Task: estimate the DFT-PBE result for WC-type MoN.
Answer: mean ρ0 × λ over crystal directions 5.595 10⁻¹⁶ Ω m², basal-plane ρλ 6.228 10⁻¹⁶ Ω m², product of resistivity and electron mean free path along the c direction 4.650 10⁻¹⁶ Ω m², Poisson's ratio (Hill) 0.289, polycrystalline P-wave velocity 8.011 km s⁻¹ and transverse acoustic velocity vT in polycrystalline form 4.361 km s⁻¹

Q: What does DFT-PBE give for ThCr2Si2-type TlCo2S2?
A: The mean ρ0 × λ over crystal directions is 15.56 10⁻¹⁶ Ω m², the basal-plane ρλ is 11.45 10⁻¹⁶ Ω m² and the product of resistivity and electron mean free path along the c direction is 55.33 10⁻¹⁶ Ω m².

Q: What does DFT-PBE give for RhCo3 in R-3m, rhombohedral?
A: The mean ρ0 × λ over crystal directions is 5.741 10⁻¹⁶ Ω m², the basal-plane ρλ is 5.405 10⁻¹⁶ Ω m² and the product of resistivity and electron mean free path along the c direction is 6.556 10⁻¹⁶ Ω m².

Task: estimate the DFT-PBE result for Ti2CrN3 in P-3m1, trigonal.
Answer: mean ρ0 × λ over crystal directions 8.378 10⁻¹⁶ Ω m², basal-plane ρλ 7.744 10⁻¹⁶ Ω m² and product of resistivity and electron mean free path along the c direction 10.02 10⁻¹⁶ Ω m²

Q: What does DFT-PBE give for NiCoMn2 in P4/mmm, tetragonal?
A: The mean ρ0 × λ over crystal directions is 10.54 10⁻¹⁶ Ω m², the basal-plane ρλ is 9.781 10⁻¹⁶ Ω m² and the product of resistivity and electron mean free path along the c direction is 12.48 10⁻¹⁶ Ω m².

Q: What does DFT-PBEsol give for Ru2CoNi in P-6m2?
A: The mean ρ0 × λ over crystal directions is 6.001 10⁻¹⁶ Ω m², the basal-plane ρλ is 5.070 10⁻¹⁶ Ω m² and the product of resistivity and electron mean free path along the c direction is 9.486 10⁻¹⁶ Ω m².

Task: estimate the DFT-PBEsol result for Cu2CoAl in P3m1.
Answer: mean ρ0 × λ over crystal directions 9.180 10⁻¹⁶ Ω m², basal-plane ρλ 8.582 10⁻¹⁶ Ω m² and product of resistivity and electron mean free path along the c direction 10.67 10⁻¹⁶ Ω m²

Task: estimate the DFT-PBE result for Ti2CN in P4/mmm, tetragonal.
Answer: mean ρ0 × λ over crystal directions 9.332 10⁻¹⁶ Ω m², basal-plane ρλ 9.442 10⁻¹⁶ Ω m², product of resistivity and electron mean free path along the c direction 9.118 10⁻¹⁶ Ω m², Poisson's ratio (Hill) 0.199, polycrystalline P-wave velocity 10.18 km s⁻¹ and transverse acoustic velocity vT in polycrystalline form 6.237 km s⁻¹
As measured, Ti2CN (alloy, Fm-3m) has a Poisson's ratio of 0.17 (sound velocity).

Task: estimate the DFT-PBE result for Hf2Zn in I4/mmm.
Answer: mean ρ0 × λ over crystal directions 12.38 10⁻¹⁶ Ω m², basal-plane ρλ 10.56 10⁻¹⁶ Ω m², product of resistivity and electron mean free path along the c direction 18.91 10⁻¹⁶ Ω m², Poisson's ratio (Hill) 0.283, polycrystalline P-wave velocity 3.959 km s⁻¹ and transverse acoustic velocity vT in polycrystalline form 2.178 km s⁻¹

Task: estimate the DFT-PBE result for AlTi2Co in R3m, rhombohedral.
Answer: mean ρ0 × λ over crystal directions 13.80 10⁻¹⁶ Ω m², basal-plane ρλ 12.09 10⁻¹⁶ Ω m² and product of resistivity and electron mean free path along the c direction 19.22 10⁻¹⁶ Ω m²

Q: What does DFT-PBEsol give for Fe3Co in Pm-3m (remark: doubtful: the cells may be in different spin or electronic states, so their differences needn't come from the stated change)?
A: The mean ρ0 × λ over crystal directions is 3.845 10⁻¹⁶ Ω m².

Q: What does DFT-PBE give for NiFe5 in P-6m2, hexagonal (keeping the Ru5Ni lattice)?
A: The mean ρ0 × λ over crystal directions is 8.485 10⁻¹⁶ Ω m², the basal-plane ρλ is 7.855 10⁻¹⁶ Ω m² and the product of resistivity and electron mean free path along the c direction is 10.10 10⁻¹⁶ Ω m².